Computed values

With LDA, we obtain for chalcopyrite CuInSe2 [I-42d] an isotropic shear modulus μ (Hill approximation) of 24.34 GPa, a Young's modulus E in the Hill approximation of 65.28 GPa, a second-order elastic constant C11 of 87.68 GPa, a second-order elastic constant C12 of 58.50 GPa, a second-order elastic constant C13 of 58.75 GPa and a second-order elastic constant C33 of 87.95 GPa. When it is measured, the shear modulus is 21.81 GPa (polycrystal, 295 K, from pulse-echo speeds of sound) and the Young's modulus is 68.8 GPa (chalcopyrite, ultrasound).
With PBE+D3(BJ), we obtain for a neutral Se-on-S antisite defect in MoSSe [P-6m2] (24-atom simulation cell) a computed maximum gap around the Fermi energy of 0.682 eV and a computed energy gap between occupied and unoccupied states of 0.682 eV. Experimentally, MoSSe (P3m1) has a band gap of 1.96 eV (film, 1 layer, 13 K, scanning tunnelling spectroscopy).
With PBEsol, we obtain for SnSi2GeO8 [C2] a polycrystalline transverse sound velocity of 2.521 km s⁻¹ and an elastic-constant Debye temperature T_D of 327.1 K.
With PET-OMat-S (machine-learned potential), we obtain for Be2YN2Br [P-6m2] (remark: without LO-TO splitting) a top zone-centre optical mode of 609 cm-1.